Simulation summary

GGA-PBE run on L12 ZrRh₃ finished: volume = 15 Å³/atom; vs measured: volume = 15.06 Å³/atom (diffraction)
GGA-PBE run on Lu₇Pd₂Te₂ (Imm2) finished: volume = 26 Å³/atom; vs measured: volume = 25.34 Å³/atom (diffraction)
GGA-PBE run on Li₂Mn₃S₄ (I4̄2m) finished: volume = 20 Å³/atom
r²SCAN run on Ba₃Sr₄Pd (I4/m) finished: volume = 52 Å³/atom
r²SCAN run on LiV₂Br₂Cl₄ (Pnn2) finished: volume = 22 Å³/atom
r²SCAN run on NaPt2Se3 (R-3m) finished: volume = 23 Å³/atom
r²SCAN run on Ni2BeSi2P (R3m) finished: volume = 12 Å³/atom
r2SCAN+rVV10 run on Li2CO3 (C2) finished: volume = 10 Å³/atom; vs measured: Li2CO3 (C2/c): volume = 9.73 Å³/atom (diffraction)